Benchmark for K3NaOs2O9 (P63/mmc)

Volume: calculated: r²SCAN 14.73 Å³/atom | measured: 14.87 Å³/atom (293 K, diffraction)